Simulation summary

| Crystal | Symmetry | Case | experimental value | Method | Remark | Result |
|---|---|---|---|---|---|---|
| TiPdAu6 | C2/m | - | - | SevenNet-0 (machine-learned potential) | - | isotropic shear modulus μ (Hill approximation) 18.86 GPa; polycrystalline Young's modulus (Hill) 54.22 GPa; Poisson's ratio (Voigt–Reuss–Hill average) 0.437; isotropic aggregate V_P 3.257 km/s; speed of sound (shear waves, polycrystal) 1.086 km/s; Debye temperature Θ_D from the average sound velocity 142.1 K |
| Al1 Ba1 O4 Pr1 | I4mm | - | - | SCAN+rVV10 | - | atomic volume 13.2 Å^3/atom |
| Hf3Pt2NiSi3 | P3m1 | - | - | DFT-PBEsol | - | isotropic shear modulus μ (Hill approximation) 75.95 GPa; polycrystalline Young's modulus (Hill) 198.7 GPa; elastic stiffness c11 275.9 GPa; elastic stiffness c12 124.6 GPa; elastic stiffness c13 114.4 GPa |
| Gd1 N1 Sc2 Zn1 | P4/mmm | - | - | LDA (VWN) | - | net magnetic moment μ 1.48 μB per atom |
| Ba2 Bi2 O5 | P2₁/c | - | - | DFT-r2SCAN | - | hole eff. mass (directional harmonic avg.) 1.462 m₀ |
| NaMnO2 | P2/c | - | - | DFT-PBEsol | - | CBM effective mass 1.66 m₀ |
| Sr3Al2Cd4 | C2/m | - | - | HISS | - | atomic volume 28.6 Å^3/atom |
| Ba1 Mg1 Sr4 | Amm2 | - | - | PET-OMat-S (machine-learned potential) | - | atomic volume 49.9 Å^3/atom |
| Fe1 Ge2 Nb1 | Pmmn | udud magnetic order | - | DFT-PBEsol | doubtful | energy relative to the FM-initialized state 301.2 meV per Fe atom |
| Hf1 K1 La1 O6 Ti1 | F4̄3m | - | - | DFT-r2SCAN | - | ρ 6.478 g/cm^3; ⟨d_NN⟩ 2.136 Å; a-axis lattice constant 8.005 Å; mean Hf-site bond distance (CN = 6) 2.054 Å |
| gamma-manganese sulfide | P6₃mc | at a pressure of 2 GPa | MnS (F-43m) at ambient pressure: volume 21.95 Å³/atom (diffraction) | DFT-PBEsol | not the ground state | atomic volume 20.4 Å^3/atom |
| As1 Au1 Mg1 | P6₃/mmc | cell parameters taken from MgAuP | - | DFT (LDA) | - | computed VBM–CBM gap 0.00 eV |
| F6 In1 Sb1 | R3̄ | ε_biax = -1.5% in the (0001) plane | - | DFT-HSE06 | doubtful: it relaxed to a cell whose proportions differ from the given one's by over 8% | computed E_g^dir 4.813 eV; hole eff. mass (directional harmonic avg.) 1.155 m₀; elastic strain energy 1.411 meV per atom; average in-plane stress (tensile positive) -0.206 GPa |
| Au2 Ga2 Y1 | P4/nmm | - | - | DFT-PBEsol | - | E_f -0.65 eV per atom |
| Co2 Cu4 Ni1 | P1 | - | - | EAM (force field) | - | isotropic shear modulus μ (Hill approximation) 63.67 GPa; polycrystalline Young's modulus (Hill) 164.4 GPa; Poisson's ratio (Voigt–Reuss–Hill average) 0.291; isotropic aggregate V_P 4.924 km/s; speed of sound (shear waves, polycrystal) 2.674 km/s; Debye temperature Θ_D from the average sound velocity 393.8 K |
| Ge1 Se1 Zn1 | P3m1 | - | - | DFT-PBEsol | - | Debye temperature Θ_D from the average sound velocity 285.0 K |
| HfSn4Se10 | P-3m1 | - | - | SevenNet-0+D3(BJ) (machine-learned potential) | doubtful: it relaxed to a cell whose proportions differ from the given one's by over 8% | atomic volume 24.7 Å^3/atom |
| Hf1 Ni1 Ru1 Ti1 | P4mm | - | - | PET-OMat-S (machine-learned potential) | - | bulk elastic modulus 169 GPa |
| C₁₈H₁₆N₂O₄ | P1̄ | at a pressure of 4.5 GPa | - | r2SCAN+D3(BJ) | - | wavenumber of the lowest-lying optical phonon at the Brillouin zone centre (negative if imaginary) 79.71 cm-1 |
| SbAs3Te6 | P21/m | +3.6% biaxial strain in the (001) plane | - | r2SCAN0 | - | computed E_g^dir 1.550 eV |
| Br1 I3 Sn1 | Pmn2₁ | - | - | HSE06+D3(BJ) | - | computed VBM–CBM gap 2.90 eV |
| Au1 Nb4 | Fmmm | +1.2% [001] uniaxial strain | - | DFT-r2SCAN | - | DOS near E_F (about ±0.2 eV) 0.857 states/eV per atom; elastic strain energy 0.814 meV per atom; tension-positive uniaxial stress 1.728 GPa |
| Co4 Ir2 Mo1 W1 | Amm2 | ε_biax = -1% in the (001) plane | - | DFT-r2SCAN | - | net magnetic moment μ 0.40 μB per atom |
| H16 O4 P2 Si6 | P1̄ | - | - | DD-r2SCANH | - | computed VBM–CBM gap 5.90 eV |